Calculated properties

Q: What does PET-MAD-S 1.6 (machine-learned potential) give for 2H-InCuO₂ [P6₃/mmc, No. 194] (under biaxial strain of +1.6% in the (112̄0) plane)?
A: The volume is 13.9 Å³ per atom.
Measurements on unstrained InCuO2 (R-3m) find a volume of 13.60 Å³/atom (diffraction).

Task: estimate the LAK result for breithauptite (NiSb) [P6₃/mmc, No. 194].
Answer: volume 18.1 Å³ per atom
As measured, it has a volume of 17.22 Å³/atom (diffraction).